Task: estimate the DFT (PBE) result for ScAlZnO4 in R3m.
Answer: mean electron effective mass 0.40 m_e

Task: estimate the DFT (PBEsol) result for ilmenite CdTiO3 in R-3.
Answer: theoretical band gap 3.0 eV
As measured, CdTiO3 (R-3) has a band gap of 4.0 eV (film, 151.04 nm, UV-Vis transmission).